CsAg3S2 (R-3m) by r2SCAN -> cell volume per atom 34.5 Å3/atom [expt.: CsAg3S2 (C2/m): volume = 24.09 Å³/atom (diffraction)]
HfTiNb2Ge (I-4m2) by r2SCAN -> cell volume per atom 17.9 Å3/atom
AgAuCd2 (Fm-3m) by r2SCAN -> cell volume per atom 18.7 Å3/atom [expt.: volume = 18.35 Å³/atom (diffraction)]
KBiF6 (potassium hexafluorobismuthate) (Fm-3m) by r2SCAN -> cell volume per atom 24.8 Å3/atom [expt.: KBiF6 (P-4c2): volume = 17.33 Å³/atom (diffraction)]
SbTeCl (P3m1) by r2SCAN+D4 -> cell volume per atom 31.5 Å3/atom
Rh5Ga2Ge (Pbam) by r2SCAN -> cell volume per atom 13.8 Å3/atom
NbCrGe (P-62m) by r2SCAN -> cell volume per atom 15.5 Å3/atom
rock-salt BaO (Fm-3m) by r2SCAN+rVV10 -> cell volume per atom 21.0 Å3/atom
RbLaO2 (R-3m) by HSE06 -> cell volume per atom 19.7 Å3/atom [expt.: volume = 19.82 Å³/atom (diffraction)]
spinel Y2CdS4 (Fd-3m) by r2SCAN+D4 -> cell volume per atom 25.2 Å3/atom
Cu2CrF9 (C2/c) by r2SCAN+U -> cell volume per atom 11.0 Å3/atom
BaSrS4 (C2/m) by r2SCAN+rVV10 -> cell volume per atom 27.9 Å3/atom